First-principles data

Formula, Space group, Case, Method, Remark, Result, expt.
MgMn3Ge2O8, C2/m, -, PBE+U, -, enthalpy of formation -2.19 eV per atom, -
MgZn3SnO6, "R3m, no. 160", -, DFT-PBEsol, doubtful: it includes the strain energy of another functional's geometry, enthalpy of formation -1.72 eV per atom, -
TiIrCo2, "P4/mmm, no. 123", "+1% biaxial strain parallel to (110), zero out-of-plane strain", DFT (r2SCAN), -, DOS near E_F (about ±0.2 eV) 0.984 states/eV per atom; Fermi velocity averaged over the Fermi surface 3.113 10⁵ m/s; strain energy per atom 4.251 meV atom⁻¹; mean in-plane stress (negative in compression) 5.915 GPa, -
CdInAlO4, "R3m, no. 160", -, DFT-PBE, -, lowest ω_opt(Γ) (< 0 if imaginary) 69.61 cm⁻¹, -
VFe, "Pm-3m, no. 221", -, PW91, -, DOS near E_F (about ±0.2 eV) 1.323 states/eV per atom; Fermi velocity averaged over the Fermi surface 2.837 10⁵ m/s; spin polarization P close to the Fermi level 60.83 %; maximum local spin moment 0.936 Bohr magnetons, "ordered moment 1.14 μB (CsCl type, ordered, for Fe, approximate, derived from sublattice moments of 80% ordered sample)"
Ni3Fe, "R-3m, no. 166", (0001)-plane biaxial strain: +2%, EAM (force field), -, strain energy per atom 9.107 meV atom⁻¹; mean in-plane stress (negative in compression) 6.200 GPa, -
hexagonal close-packed Ag, -, (0001)-plane biaxial strain: +3%, PBE+D3(BJ), doubtful, strain energy per atom 16.41 meV atom⁻¹, -
OsGe, P213, "+1.6% biaxial strain in the (111) plane, other dimensions held", PET-OMAD-S+D3(BJ) (machine-learned potential), without LO-TO splitting, top zone-centre optical mode 312 cm⁻¹, -
InOCl, -, "2D form, +2.4% in-plane biaxial strain", DFT-PBE, -, ionisation energy 7.84 eV, -
Mg4Fe6O13, "Fmm2, no. 42", -, PBE+U, -, "calculated E_g sampled on the k-grid (possibly larger than the full-zone gap, set to 0 when less than 0.1 eV) 2.88 eV", -
HfSTe, -, "sheet, -0.5% biaxial strain in its plane", DFT-PBEsol, -, lowest ω_opt(Γ) (< 0 if imaginary) 89.95 cm⁻¹, -
InBiFe2O6, "R3, no. 146", -, hybrid DFT (HSE06), -, calculated lowest direct band-gap energy E_dir 2.763 eV; maximum local spin moment 4.148 Bohr magnetons, -
ordered Sc0.5In0.5N, "R-3m, no. 166", (0001)-plane biaxial strain: +0.5%, DFT-PBEsol, -, V/N 12.0 Å^3/atom, -
TaN, "P6_3/mmc, no. 194", -, DFT (r2SCAN), -, lowest ω_opt(Γ) (< 0 if imaginary) 120.2 cm⁻¹, -
YSc6InN8, "C2/m, no. 12", -, WC, -, calculated band gap 0.34 eV, -
hexagonal GaP, -, -, PBE0@PBE, -, calculated lowest direct band-gap energy E_dir 2.697 eV, "GaP (P63mc): band gap 2.19 eV (nanostructure, film, 10 K, photoluminescence excitation)"
Zn6S3Se2Te, "P3m1, no. 156", -, DFT-PBE, -, V/N 22.7 Å^3/atom, -
PtCuAl2, "P4mm, no. 99", -, MACE-MPA-0 (machine-learned potential), -, V/N 14.5 Å^3/atom, -
empressite (AgTe), -, (001)-plane biaxial strain: -3.6%, DFT-PBE, -, calculated lowest direct band-gap energy E_dir 0.363 eV, "unstrained AgTe (orthorhombic, Pnma): band gap 0.73 eV"
C15 CaAl2, "Fd-3m, no. 227", -, DFT-PBEsol, -, G_H 45.01 GPa; E_Hill 107.8 GPa; elastic stiffness coefficient c11 118.0 GPa; elastic stiffness coefficient c12 29.88 GPa; elastic stiffness coefficient c44 45.64 GPa; VRH Poisson's ratio 0.197, "Young's modulus 85.5 GPa (nanoindentation), C11 97 GPa"
V6BiSb, "P-6m2, no. 187", -, DFT-PBE, -, DOS near E_F (about ±0.2 eV) 0.877 states/eV per atom, -
orthorhombic NiGe, Pnma, -, DFT-PBEsol, -, enthalpy of formation -0.37 eV per atom, -
α-quartz SiO2, P3221, +3% biaxial strain in the (0001) plane, DFT-PBE, -, calculated lowest direct band-gap energy E_dir 5.775 eV, "unstrained SiO2 (P42/mnm): optical gap 8.75 eV (single crystal, 290 K, optical absorption threshold)"
CoAl, "R-3m, no. 166", (0001)-plane biaxial strain: -1%, DFT-PBE, doubtful, DOS near E_F (about ±0.2 eV) 0.862 states/eV per atom, -
SnSi6Ge7, "R3, no. 146", (0001)-plane biaxial strain: +0.8%, PBE0@PBE, -, calculated band gap 1.67 eV, -
La2Mn2N3Cl3, "P-6m2, no. 187", -, PET-OMat-S (machine-learned potential), -, enthalpy of formation -0.96 eV per atom, -
LaScO3, "P3m1, no. 156", -, DFT-PBEsol, -, average electron effective mass 1.01 m_e, -
CuBiO2, "P4mm, no. 99", -, SevenNet-l3i5 (machine-learned potential), -, V/N 14.7 Å^3/atom, -
Li2TaAsO6, "P4/m, no. 83", same cell size and shape as Li2TaNbO6, DFT-PBE, -, average nearest-neighbor distance 2.035 Å; ⟨d⟩ from the As site to its 6 NNs 1.921 Å, -
ordered Cd0.5Hg0.5Se, "P3m1, no. 156", "ε = +1.5% along [1-100], all other strain components zero", DFT-PBE, without LO-TO splitting, top zone-centre optical mode 165 cm⁻¹, -
VSnS2Se2, P3m1, +1.6% biaxial strain in the (0001) plane, r2SCAN+rVV10, -, total magnetic moment per atom 0.17 Bohr magnetons per atom, -
GeSc2Se2Te2, -, "2D form, +0.5% in-plane biaxial strain", rev-vdW-DF2, -, DOS near E_F (about ±0.2 eV) 0.280 states/eV per atom; strain energy per atom 0.302 meV atom⁻¹; avg. in-plane σ_2D (tension > 0) 0.605 N/m, -